When ReP$_{3}$ (001) [Pnma] (10.3 Å thick film) is calculated with DFT (PBE), the mean nearest-neighbour distance is 2.264 Å, the film thickness (nucleus to nucleus) is 9.713 Å and the shortest interatomic contact is 2.162 Å. We ran rev-vdW-DF2 on a two-dimensional structure of In$_{3}$GaSe$_{3}$S [Cm] (number of layers: 1) and found that its formation energy is -0.46 eV/atom. When a sheet of Bi3SbTe6 [Cm] (2 layers) is calculated with HSE06@PBE, the valence band maximum below the vacuum level is 4.97 eV. When O3-NaCoO$_{2}$ (11$\bar{2}$0) [R$\bar{3}$m] (4.3 Å thick film) is calculated with DFT (PBEsol), the workfunction is 3.42 eV. When a neutral Al-on-Ru antisite in RuAl$_{2}$ [I4/mmm] ((001) biaxial strain ε = -0.5%, 27-atom cell, Ru-rich limit) is calculated with DFT (PBE) (remark: doubtful: it includes the strain energy of another functional's geometry), the formation energy E$_{f}$ is 3.71 eV. When a sheet of ZrNBr [Pmmn] (1 layer) is calculated with DFT-LDA, the electron affinity χ is 4.87 eV. We ran MACE-MPA-0+D3(BJ) (machine-learned potential) on Pb substituting for In (site 2 of 3) in In3Al2As5 [R3m] (1 in 12) and found that its energy of substitution is 1.09 eV. We ran DFT (PBE) on InGaAlAs$_{3}$ (11$\bar{2}$0) [P3m1] (6.2 Å thick film) and found that its mean nearest-neighbour distance is 2.504 Å, its film thickness (nucleus to nucleus) is 4.921 Å and its shortest interatomic contact is 2.453 Å. When a (001) film of CaO (about 14 Å thick, with Mg for the outermost Ca) is calculated with rSCAN, the valence band maximum below the vacuum level is 5.83 eV. When Pb4SeS3 [Pm-3m] is calculated with DFT (PBEsol), the unit-cell edge length a is 5.961 Å. We ran rev-vdW-DF2 on N replacing O (site 2 of 5) in ZnPb$_{2}$SnO$_{5}$ [P3m1] (on 1 of 20 sublattice sites) (remark: doubtful: the moment doesn't fit the electron count, so bands are partly filled on this k-mesh) and found that its total spin magnetic moment of the cell is 0.558 μ_B and its maximum local spin moment is 0.065 μ_B. We ran DFT (PBEsol) on beta-CuCl (11$\bar{2}$0) (7.4 Å thick film) and found that its mean nearest-neighbour distance is 2.235 Å, its film thickness (nucleus to nucleus) is 5.538 Å and its shortest interatomic contact is 2.224 Å. We ran PET-MAD-S 1.6 (machine-learned potential) on sudburyite (PdSb) [P6$_{3}$/mmc] and found that its volume per atom is 20.8 Å³/atom. Measurements on it find a volume of 20.10 Å³/atom (diffraction). We ran DFT (PBE) on Sn substituting for Al (next to 8 Al, 3 Hf and 1 Nb) in HfNbAl6 [C2/m] (1 in 18) and found that its unit-cell edge length a is 9.641 Å, its b is 3.915 Å, its unit cell dimension c is 7.844 Å, its average of the 12 shortest interatomic distances from the doping site is 2.957 Å and its relative variation of the volume per atom is 1.539 %. When MoN (11$\bar{2}$0) [P6$_{3}$/mmc] (4.3 Å thick film) is calculated with DFT (PBEsol) (remark: doubtful: it includes the strain energy of another functional's geometry), the surface formation energy is 2.79 J/m^2. We ran DFT (PBEsol) on the (11-20) surface of InScZnO4 [R3m] (6.8 Å film) and found that its electron affinity χ is 3.60 eV.